DFT results

| Compound | Symmetry | Functional | Atomic volume [A^3/atom] | experiment |
|---|---|---|---|---|
| Ca3SiO | Imma | AM05 | 20.4 | Ca3SiO (Pnma): volume = 20.98 Å³/atom (diffraction) |
| ordered Ba0.5Sr1.5Cu | C2/m | r2SCAN | 40.5 | - |
| Pt8Cu3Ag | P-4m2 | EAM (force field) | 14.9 | - |
| AlNb2C | Cm | r2SCAN+SOC | 14.6 | - |
| LaCoIrGe2 | I-4m2 | r2SCAN | 18.0 | - |
| Rb2TiCl4Br2 | I4/mmm | r2SCAN | 29.6 | - |
| LaTi2Rh2 | I4/mmm | PET-OMAD-S (machine-learned potential) | 19.4 | - |
| AlGeO3 | P-31m | PBEsol | 11.7 | - |
| In4AsP3S8Se8 | C2 | PET-OMat-S+D3(BJ) (machine-learned potential) | 25.7 | - |
| Ti6WO12 | R-3 | r2SCAN | 10.3 | - |
| Cs2AlH5 | P4/mmm | PBEsol | 18.8 | - |
| FePdP | P4/nmm | r2SCAN | 12.7 | - |
| Al3GaSb4O16 | C2 | SevenNet-l3i5 (machine-learned potential) | 10.6 | - |
| ordered Y3Mg0.5Zn1.5Ga | Cm | PBEsol | 22.5 | - |
| CuAg3Cd2Ge2Se4Te4 | P1 | PET-MAD-S 1.6+D3(BJ) (machine-learned potential) | 27.7 | - |
| hexagonal zirconium(II) oxide | - | PBEsol | 12.6 | ZrO (Fm-3m): volume = 12.33 Å³/atom (diffraction) |